Task: estimate the DFT-PBEsol result for La₉In₃N₂ in P-3m1, no. 164.
Answer: N(E) within ~0.4 eV of EF 0.900 states/eV per atom

Q: What does HISS give for Co3Si in P63/mmc?
A: The N(E) within ~0.4 eV of EF is 0.466 states/eV per atom.

Q: What does DFT-r2SCAN give for the Te_Br defect in a sheet of ScBr₃ (1 of 24 replaced)?
A: The energy of substitution is 2.65 eV.

Task: estimate the MACE-MPA-0 (machine-learned potential) result for Ni₅Cu₄ in I4/mmm, no. 139.
Answer: volume 11.4 Å³ per atom

Task: estimate the DFT-r2SCAN result for the Ta_Nb defect in a sheet of NbAsSe₅ (1 of 4 replaced).
Answer: lattice parameter a 3.604 Å, unit-cell edge length b 11.03 Å, vertical distance between the top and bottom atoms 7.537 Å, average distance from the dopant site to its 8 nearest neighbors 2.680 Å and ΔA_atom/A_atom 0.169 %

Task: estimate the DFT-HSE06 result for AuOCl in R-3.
Answer: calculated widest gap in the density of states around EF 2.351 eV and calculated energy gap between occupied and unoccupied states 2.351 eV

Q: What does r2SCAN+D3(BJ)-ATM give for In substituting for Hg in Ag2HgSiS4 in I-42m (1 in 4) (remark: doubtful)?
A: The net magnetic moment of the simulation cell (spin only) is 0.467 Bohr magnetons and the highest spin magnetic moment among all atomic sites is 0.112 Bohr magnetons.

Q: What does r2SCAN+rVV10 give for the Te_Br defect (4-fold site) in Na₂FeBr₄ in Cmmm, no. 65 (1 of 16 replaced) (remark: doubtful: this method may have relaxed the cell to another structure than the given one)?
A: The highest spin magnetic moment among all atomic sites is 3.758 Bohr magnetons.

Q: What does DFT-r2SCAN give for the Csᵢ⁰ defect in CsPbBiCl₆ in P312, no. 149 (27 atoms per supercell)?
A: The maximum displacement of a host atom from its unrelaxed position is 0.607 Å.

Task: estimate the DFT-PBEsol result for the Mg_Ti defect (14-fold site) in Ti₃Ru in P4/mmm, no. 123 (1 of 24 replaced).
Answer: N(E) within ~0.4 eV of EF 1.131 states/eV per atom

Task: estimate the DD-PBE0 result for MnCN₂ in R-3m, no. 166.
Answer: calculated widest gap in the density of states around EF 2.698 eV, calculated energy gap between occupied and unoccupied states 2.698 eV and highest spin magnetic moment among all atomic sites 4.352 Bohr magnetons
As measured, MnCN2 (R-3m) has a band gap of 3.4 eV (powder, 295 K, N K-edge X-ray emission and absorption).

Q: What does HSE06+D3(BJ) give for Pt₃TeSe₃S₂ in Cm, no. 8?
A: The N(E) within ~0.4 eV of EF is 0.128 states/eV per atom.